According to SCAN, Bi2Sb2S2Te3Se (Cm) has a mean electron mass of 0.28 electron masses.
According to PBEsol, a neutral Ni monovacancy in NiGeP3 (Cc, no. 9) (30-atom simulation cell, with respect to the elemental phases) has a defect formation energy of 2.06 eV.
According to MS1, the (10-10) surface of Ta2NbC3 (P-3m1) (10.9 Å film) has a work function of 4.12 eV.
According to r2SCAN, Ag incorporated on the Pd sublattice (11-fold site) in BaPd4B (Pnma, no. 62) (1 of 16 replaced) has a density of states within about 0.4 eV of the Fermi level of 0.293 states/eV per atom.
At the PBEsol level, Ti2Co2Ni2GaAl (P-4m2, no. 115) shows a density of states within about 0.4 eV of the Fermi level of 0.885 states/eV per atom, a spin polarisation near the Fermi level of -0.66 % and a largest spin moment on one atom of 0.054 μB.
According to BLYP, ScFeIrRh (F-43m, no. 216) has a net moment of 1.08 μB per atom.
According to vdW-DF-cx, a (111) slab of Ir6Al2B (Fm-3m, no. 225) (t_film = 13.6 Å) has a computed band gap of 0.00 eV.
At the r2SCAN level, Mg2Cd2Zn2Se5S (C2, no. 5) shows a mean electron mass of 0.16 electron masses.
According to LDA, an atomically thin sheet of molybdenum dichloride dioxide (MoO2Cl2) (Cc, no. 9) (layer count 2) has an ionization potential of 7.84 eV.
According to PBEsol+D3, Ga6AsN5 (P31m, no. 157) (remark: doubtful: it includes the strain energy of another functional's geometry) has an energy of mixing from GaN and GaAs in the P63mc structure of 119.8 meV/atom.
According to HSE06, SrTcO3 (C2/m) has a computed band gap of 1.63 eV.
At the HSE06 level, CaSnGeP2 (R3m, no. 160) shows a median energy of the optical transitions of 2.984 eV.
At the r2SCAN level, Hg substituting for Al in SrAlGeH (P3m1) (1 in 18) shows a lattice constant a of 4.249 Å, a lattice constant c of 4.995 Å, a mean distance from the doped site to its nearest neighbour of 2.095 Å and a change in volume per atom of 0.633 %.
At the rev-vdW-DF2 level, a (10-10) slab of hafnium nitride (HfN) (P6_3/mmc, no. 194) (t_film = 5.4 Å) (remark: doubtful: it includes the strain energy of another functional's geometry) shows a surface energy of 2.39 J/m².
At the PET-MAD-S 1.6 (machine-learned potential) level, a neutral Bi monovacancy (site 1 of 2) in Sr8PtBi5 (I-4, no. 82) (28-atom simulation cell, with respect to the elemental phases) shows a defect formation energy of 1.34 eV.
At the PBEsol level, S substituting for N (site 1 of 4) in HfTi5N4O6 (Cm) (1 in 12) shows a substitution energy of 1.07 eV.
According to optB86b-vdW+U, alpha-manganese(III) oxide (Ia-3, no. 206) has a largest spin moment on one atom of 4.038 μB. In experiments on Mn2O3 (Pbca), the ordered moment is 3.3 μB (for Mn, 2 K, neutron powder diffraction).
At the r2SCAN+SOC level, a neutral H interstitial defect in Hf2S3 (R-3, no. 148) (30-atom simulation cell) shows a density of states within about 0.4 eV of the Fermi level of 0.339 states/eV per atom.
At the LDA level, Fe incorporated on the Nb sublattice in fergusonite lanthanum niobate (C2/c, no. 15) (1 of 4 replaced) (remark: doubtful: it includes the strain energy of another functional's geometry) shows a substitution energy of 7.17 eV.
At the PBEsol level, the (100) surface of NbCoP (Pnma) (6.1 Å film) shows a density of states within about 0.2 eV of the Fermi level of 1.007 states/eV per atom.
At the r2SCAN level, the (10-10) surface of CsMnBr3 (P63/mmc) (6.5 Å film) (remark: not the ground state) shows an ionization potential of 5.05 eV.
At the PBEsol level, Ir incorporated on the Ru sublattice in CaRuBN (P4/nmm, no. 129) (dopant: Ir, 12.5%) shows a density of states within about 0.4 eV of the Fermi level of 0.500 states/eV per atom.
According to HSE06, the (100) surface of SrCo2GeP (I4mm) (3.8 Å film) has a computed band gap of 0.00 eV.
According to HSE06, the (001) surface of La5RuTe4 (I4/m) (12.8 Å film) (remark: doubtful: it includes the strain energy of another functional's geometry) has a surface energy of 0.42 J/m².
According to r2SCAN, Fe4Ni3 (R3m, no. 160) has a lattice constant a of 2.524 Å, a lattice constant c of 43.28 Å, a density of 8.331 g/cm³, a mean distance to the nearest neighbour of 2.496 Å and a shortest distance between two atoms of 2.482 Å.
According to HSE06, a neutral Cl monovacancy in Cs2LiTlCl6 (Fm-3m, no. 225) (30-atom simulation cell, with respect to the elemental phases) (remark: doubtful: it includes the strain energy of another functional's geometry) has a defect formation energy of 1.50 eV.
According to PBEsol, TaSiC2 (Cm) (remark: doubtful: it relaxed to a cell whose proportions differ from the given one's by over 8%) has a density of states within about 0.4 eV of the Fermi level of 0.315 states/eV per atom.
At the HSE06 level, ZnInSn (F-43m, no. 216) shows a computed band gap of 0.00 eV.
At the PBEsol level, NbVFe2 (P4/mmm, no. 123) (remark: doubtful: it relaxed to a cell whose proportions differ from the given one's by over 8%) shows a density of states within about 0.4 eV of the Fermi level of 0.940 states/eV per atom, a spin polarisation near the Fermi level of -5.83 % and a largest spin moment on one atom of 0.233 μB.
At the r2SCAN level, Si substituting for Ga (site 6 of 7) in Ga7AlP2As6 (R3m) (1 in 21) shows a lattice constant a of 3.983 Å, a lattice constant c of 77.50 Å, a mean distance from the doped site to its 4 nearest neighbours of 2.384 Å and a change in volume per atom of 0.225 %.
According to r2SCAN, K incorporated on the Na sublattice in NaAgF6 (R-3, no. 148) (1 of 4 replaced) (remark: doubtful) has a substitution energy of -0.18 eV.
At the r2SCAN level, BaIrGe (P2_13, no. 198) shows a density of states within about 0.4 eV of the Fermi level of 0.580 states/eV per atom.